{"formula": "Ba3GaO5", "sg": "I4/mcm, tetragonal", "xc": "r2SCAN", "lattice parameter a [Å]": 7.224, "unit-cell edge length c [Å]": 11.85, "volumetric mass density [g/cm³]": 6.030, "⟨dNN⟩ [Å]": 2.233, "mean Ga–neighbor distance (4 nearest neighbors) [Å]": 1.847}
{"formula": "ordered Hg0.125Zn0.875S", "sg": "P3m1, trigonal", "xc": "r2SCAN", "lattice parameter a [Å]": 3.844, "unit-cell edge length c [Å]": 25.35, "volumetric mass density [g/cm³]": 4.681, "⟨dNN⟩ [Å]": 2.341}
{"formula": "InGaZnO4", "sg": "R3m, rhombohedral", "xc": "r2SCAN", "lattice parameter a [Å]": 3.311, "unit-cell edge length c [Å]": 25.76, "volumetric mass density [g/cm³]": 6.395, "⟨dNN⟩ [Å]": 1.981, "experiment": "InGaZnO4 (R-3m): density = 6.1 g/cm³ (single crystal, epitaxial film, X-ray reflectivity)"}
{"formula": "Sc3FeO", "sg": "Pm-3m, cubic", "xc": "r2SCAN", "lattice parameter a [Å]": 4.352, "volumetric mass density [g/cm³]": 4.166, "⟨dNN⟩ [Å]": 2.356, "mean Fe–neighbor distance (12 nearest neighbors) [Å]": 3.077}
{"formula": "wurtzite BeS", "sg": "P63mc", "xc": "r2SCAN", "lattice parameter a [Å]": 3.437, "unit-cell edge length c [Å]": 5.666, "volumetric mass density [g/cm³]": 2.353, "⟨dNN⟩ [Å]": 2.109, "shortest S–X distance (X in the first shell) [Å]": 2.109, "first-shell S bond distance (max.) [Å]": 2.119, "experiment": "BeS (cubic, F-43m): density = 2.36 g/cm³ (298 K)"}
{"formula": "Au3InSnBi", "sg": "R3, rhombohedral", "xc": "r2SCAN", "lattice parameter a [Å]": 6.583, "unit-cell edge length c [Å]": 11.20, "volumetric mass density [g/cm³]": 12.25, "⟨dNN⟩ [Å]": 2.867, "shortest In–X distance (X in the first shell) [Å]": 2.863, "first-shell In bond distance (max.) [Å]": 3.170}
{"formula": "K3Sc3Se2STe3", "sg": "Cm", "xc": "r2SCAN", "lattice parameter a [Å]": 7.120, "b-axis lattice constant [Å]": 12.33, "unit-cell edge length c [Å]": 8.180, "volumetric mass density [g/cm³]": 3.987, "⟨dNN⟩ [Å]": 2.889, "conventional unit cell angle β [degrees]": 106.9}
{"formula": "MgCd2Te3", "sg": "Cc, monoclinic", "xc": "PBEsol", "lattice parameter a [Å]": 7.925, "b-axis lattice constant [Å]": 13.72, "unit-cell edge length c [Å]": 7.934, "volumetric mass density [g/cm³]": 5.162, "⟨dNN⟩ [Å]": 2.794, "conventional unit cell angle β [degrees]": 109.5}
{"formula": "KGaH", "sg": "R-3m", "xc": "r2SCAN", "lattice parameter a [Å]": 4.681, "unit-cell edge length c [Å]": 20.46, "volumetric mass density [g/cm³]": 2.818}
{"formula": "ordered In0.2Al0.8N", "sg": "Imm2, orthorhombic", "case": "-3% (001) biaxial strain", "xc": "r2SCAN", "lattice parameter a [Å]": 3.067, "b-axis lattice constant [Å]": 15.47, "unit-cell edge length c [Å]": 4.621, "volumetric mass density [g/cm³]": 4.436, "⟨dNN⟩ [Å]": 1.890, "shortest Al–X distance (X in the first shell) [Å]": 1.852}
{"formula": "In4Ga2P3As3", "sg": "P3m1, trigonal", "case": "P = 3 GPa", "xc": "HSE06", "lattice parameter a [Å]": 4.085, "unit-cell edge length c [Å]": 20.12, "volumetric mass density [g/cm³]": 5.234, "⟨dNN⟩ [Å]": 2.459, "shortest In–X distance (X in the first shell) [Å]": 2.510, "first-shell In bond distance (max.) [Å]": 2.602}
{"formula": "chalcopyrite AgInSe2", "sg": "I-42d", "case": "+1% biaxial strain in the (110) plane", "xc": "HSE06", "lattice parameter a [Å]": 6.171, "unit-cell edge length c [Å]": 12.01, "volumetric mass density [g/cm³]": 5.529, "⟨dNN⟩ [Å]": 2.628, "shortest Ag–X distance (X in the first shell) [Å]": 2.682, "first-shell Ag bond distance (max.) [Å]": 2.690, "experiment": "unstrained AgInSe2 (chalcopyrite, I-42d): a = 6.109 Å, density = 5.81 g/cm³ (X-ray)"}
{"formula": "Ca3AlGa2Si2NbO14", "sg": "C2, monoclinic", "xc": "r2SCAN", "lattice parameter a [Å]": 13.99, "b-axis lattice constant [Å]": 8.062, "unit-cell edge length c [Å]": 4.956, "volumetric mass density [g/cm³]": 3.920, "⟨dNN⟩ [Å]": 1.806, "conventional unit cell angle β [degrees]": 90.47}
{"formula": "AgCu2PS4", "sg": "Pmn2_1, orthorhombic", "case": "+0.8% strain applied along the [010] axis", "xc": "r2SCAN", "lattice parameter a [Å]": 7.606, "b-axis lattice constant [Å]": 6.317, "unit-cell edge length c [Å]": 6.168, "volumetric mass density [g/cm³]": 4.417, "⟨dNN⟩ [Å]": 2.184, "shortest Cu–X distance (X in the first shell) [Å]": 2.282, "experiment": "AgCu2PS4 (Pmn21): a = 7.632, b = 6.292, c = 6.176 Å (single crystal, 293 K, single-crystal X-ray diffraction, on the paper's own axes)"}
{"formula": "Ba4Zr3PbO12", "sg": "Im-3m", "case": "-0.8% uniaxial strain along [111]", "xc": "HSE06", "lattice parameter a [Å]": 8.406, "volumetric mass density [g/cm³]": 6.835, "⟨dNN⟩ [Å]": 2.259, "shortest Ba–X distance (X in the first shell) [Å]": 2.960, "first-shell Ba bond distance (max.) [Å]": 2.983, "average transverse strain [%]": 0.215}
{"formula": "Zr3PdZn2", "sg": "P4/mmm, tetragonal", "xc": "r2SCAN", "lattice parameter a [Å]": 3.331, "unit-cell edge length c [Å]": 9.950, "volumetric mass density [g/cm³]": 7.685, "⟨dNN⟩ [Å]": 2.877, "mean Zr–neighbor distance (8 nearest neighbors) [Å]": 2.880}